First-principles data

r2SCAN+U run on Cu2ThO4 (I4_1/a) finished: density = 8.42 g/cm³, energy above competing phases = 71 meV/atom
band alignment in G0W0 (on r2SCAN's bands) run on CsAlSi3P4(001) (P2_1/m) finished: ionisation energy by G0W0 = 2.35 eV, electron affinity by G0W0 at the most stable face = -0.09 eV
r2SCAN run on Ge3SiO8 (Cmmm) finished: density-of-states mass of the electrons = 0.32 mₑ, density-of-states mass of the holes = 1.37 mₑ, electrons' least distance to the next band, among the states near their edge = 2.96 eV, electron mass in the lightest direction = 0.28 mₑ, electron mass in the heaviest direction = 0.35 mₑ, distance from the electrons' edge to the other spin's = 0.00 eV
r2SCAN+D4 run on Ta3Nb2O11ClF (Pmmn) finished: exfoliation energy = 14.3 meV/Å²
r2SCAN run on Ba2CdAs2 (Pmmn), neutral vacant Cd site, Cd-rich growth conditions finished: defect formation energy = 1.60 eV
r2SCAN run on NaCdZn2GaSe4S (P2_12_12_1) finished: shear modulus = 21 GPa, Young's modulus = 56 GPa
HSE06 run on La3IrO6 (Ia-3) finished: volume = 16.1 Å³/atom
HSE06 run on PbCu2SiS4 (Ama2) finished: computed band gap = 2.21 eV; vs measured: PbCu2SiS4 (α, trigonal): band gap = 1.69 eV
r2SCAN run on Ca2Pd3O5 (P4_2/nmc) finished: density = 6.57 g/cm³, energy above competing phases = 73 meV/atom, cohesive energy = 4.72 eV/atom
r2SCAN+rVV10 run on Zn3In3As4Te2 (P-4m2), (116) surface finished: surface energy = 0.64 J/m2
r2SCAN run on CaNiN (P4_2/mmc) finished: volume = 14.6 Å³/atom; vs measured: volume = 14.98 Å³/atom (diffraction)
r2SCAN run on Sr3GaTe4 (R-3m) finished: net moment = 0.00 μB/atom